In2SeS (R3m, No. 160) / PBE+D3(BJ) / CBM effective mass 0.10 m_e
Bi2Sb2STe5 (P-1, No. 2), neutral tellurium vacancy (V_Te) (next to 4 Bi and 2 Sb), cell size N_atoms = 30 / PBE+D3(BJ) / average outward breathing displacement of the defect's nearest neighbours -0.209 angstrom / maximum displacement of a host atom from its unrelaxed position 0.289 angstrom
Ru2NbTi (110) surface (P4/mmm, No. 123), film thickness 6.6 Å / GGA-PBE / average nearest-neighbor distance 2.653 angstrom / vertical distance between the film's topmost and bottommost nuclei 4.561 angstrom / minimum atomic pair distance r_min 2.598 angstrom
Al8Te3Se3S2 (Pm, No. 6) / r2SCAN meta-GGA / CBM effective mass 0.57 m_e
L12 MnPt3 (Pm-3m), (111) surface, 6.7 Å film / revPBE / N(E) within ~0.2 eV of E_F 1.065 states/eV per atom / spin polarization near E_F -2.84 % / maximum local spin moment 4.010 Bohr magnetons
PdPtCo2Si2 (P-4m2, No. 115) / SevenNet-l3i5 (machine-learned potential) / E_f -0.5 eV per atom
SnGe2SeTe2 (11-20) surface (P3m1, No. 156), film thickness 6.3 Å / rSCAN / CBM depth below vacuum 4.3 eV
InB3P2Sb2 (R3m, No. 160) / GGA-PBE / atomic volume 18 Å3/atom
In4TeSeS2 (Pm, No. 6), 2D form, 1L / rev-vdW-DF2 (remark: doubtful) / CBM depth below vacuum 4.5 eV
Ga2InN3 (Cmc21, No. 36) / GGA-PBEsol / a 9.900 angstrom / cell length b 5.711 angstrom / c-axis lattice parameter 5.334 angstrom / mass density 6.526 g/cm^3 / average nearest-neighbor distance 1.982 angstrom / minimum atomic pair distance r_min 1.949 angstrom
SnInTi6 (P-6m2, No. 187) / GGA-PBE / N(E) within ~0.4 eV of E_F 1.171 states/eV per atom
CoNiB2 (C2/m), (100) surface, 3.6 Å film / MACE-MPA-0 (machine-learned potential) / E_surf 2.1 J/m2
monoclinic disilver carbonate / r2SCAN+D3(BJ) / atomic volume 12 Å3/atom; vs measured: volume = 12.57 Å³/atom (diffraction)
MnBi2Te4 (R-3m), sheet, 1 layer / r2SCAN+rVV10 / CBM depth below vacuum 4.0 eV
rhombohedral elemental antimony (R-3m, No. 166), substitutional lead (Pb_Sb), 1 in every 32 substituted / GGA-PBEsol (remark: doubtful) / substitutional energy 0.0 eV
MoV2O8 (Cm, No. 8), 2D form, 2L / r2SCAN+rVV10 / CBM effective mass 1.08 m_e
TiOF (R-3m), (0001) surface, 17.3 Å film / MACE-MPA-0 (machine-learned potential) / E_surf -0.1 J/m2
MoS2 (moly disulfide), molybdenum-site antimony (Sb_Mo) in a sheet, 1 in every 12 substituted / PET-OMat-S (machine-learned potential) / substitutional energy 5.1 eV
NbHfCN (11-20) surface (R3m, No. 160), film thickness 4.8 Å / GGA-PBE / E_surf 2.9 J/m2
wurtzite AlAs (P63mc) / PET-OMat-S (machine-learned potential) / atomic volume 24 Å3/atom; vs measured: AlAs (F-43m): volume = 22.67 Å³/atom (diffraction)
Sn (Fm-3m), neutral Sn vacancy, 27-atom cell / GGA-PBE / average outward breathing displacement of the defect's nearest neighbours -0.006 angstrom / maximum displacement of a host atom from its unrelaxed position 0.014 angstrom
Al2InP3 (P3m1, No. 156) / PET-OMat-S+D3(BJ) (machine-learned potential) / atomic volume 22 Å3/atom
Mg2SSe (R3m), (11-20) surface, 4.1 Å film / GGA-PBE / ionization energy 6.1 eV
BiNa (101) surface (P4/mmm, No. 123), film thickness 16.9 Å / r2SCAN+rVV10 / E_vac − E_F 3.6 eV